Simulation summary

PBEsol run on CeGeO4 (C2/c), on the lattice of CeHfO4 finished: harmonic average of the effective mass of holes over crystal directions = 2.600 m₀
PBEsol run on NbTaTiC3 (No. 156) finished: a-axis length = 3.115 angstrom, lattice parameter c = 7.602 angstrom, ρ = 9.298 g cm⁻³, average distance from each atom to its closest neighbor = 2.190 angstrom
r2SCAN+rVV10 run on niobium ditelluride (NbTe2) (No. 160) (remark: without LO-TO splitting) finished: ω_max(Γ) = 237 cm^-1; vs expt.: NbTe2 (monoclinic distorted 1T, C2/m): highest zone-centre phonon 254.1 cm⁻¹ (Raman spectroscopy)
SevenNet-l3i5 (machine-learned potential) run on SrC2N2O2 (No. 15) finished: B0 = 31 GPa